NbOI2 (C2): theory against experiment

Highest zone-center phonon (calculated without LO-TO splitting). Calculations give 511 cm⁻¹ with r²SCAN, 415.8 cm⁻¹ with PBE+D3(BJ), 430.6 cm⁻¹ with MACE-MPA-0+D3(BJ) (machine-learned potential) and 462 cm⁻¹ with r2SCAN+rVV10. Experiment gives 612 cm⁻¹ (Raman).